Q: What does r²SCAN give for oP10-CrB4 (remark: doubtful: it includes the strain energy of another functional's geometry)?
A: The energy of formation is -0.26 eV per atom.

Task: estimate the r²SCAN result for the (010) facet of Co1 P2 (P2_1/c, #14) (d_slab = 11.1 Å).
Answer: computed smallest direct gap 0.450 eV
When bulk Co1 P2 (P21/c) is measured, the band gap is 0.34 eV (powder, temperature dependence of resistivity).

Q: What does PBE give for the (0001) surface of Mg3Sn (P63/mmc) (7.7 Å film)?
A: The surface energy is 0.54 J/m².

Q: What does PBE give for a neutral O interstitial in GeSi3O8 (P2/m) (48-atom cell, from the pure elements)?
A: The defect formation energy is 4.70 eV.

Q: What does vdW-DF-cx give for indium on the titanium site (InTi) in ordered Hf0.5Ti0.5S2 (P3m1, #156) (1 out of 4) (remark: doubtful)?
A: The net spin moment of the cell is 0.146 μB and the largest spin moment on one atom is 0.016 μB.

Task: estimate the PBE result for a neutral vacant boron site (VB) (site 1 of 4) in B8 Cr1 W1 (C2/m, #12) (30-site supercell).
Answer: density of states within about 0.4 eV of the Fermi level 0.260 states/eV per atom

Task: estimate the PBE result for I substituting for Se in Sn2S3Se (Imm2) (1 in 4).
Answer: lattice constant a 7.531 Å, lattice constant b 7.707 Å, lattice constant c 10.73 Å, mean distance from the doped site to its 3 nearest neighbours 3.082 Å and change in volume per atom 2.327 %

Task: estimate the PET-MAD-S 1.6 (machine-learned potential) result for the (11-20) surface of Cd2AsBr (P3m1) (6.7 Å film).
Answer: surface energy 0.27 J/m²

Task: estimate the r²SCAN result for Si2 Ta1 Ti1 (Cmmm, #65).
Answer: density of states within about 0.2 eV of the Fermi level 0.488 states/eV per atom

Task: estimate the LDA result for Ba1 O6 Pb1 Sn1 Zr1 (Pmm2, #25).
Answer: mean distance from Ba to its 4 nearest neighbours 2.848 Å

Task: estimate the r²SCAN result for H4 Mg1 O4 Zn1 (C2/m, #12).
Answer: mean electron mass 0.39 electron masses

Q: What does PBEsol give for the (010) facet of ordered MgSe0.75Te0.25 (Cm, #8) (d_slab = 10.7 Å)?
A: The mean distance to the nearest neighbour is 2.556 Å, the distance between the film's outermost nuclei is 9.370 Å and the shortest distance between two atoms is 2.489 Å.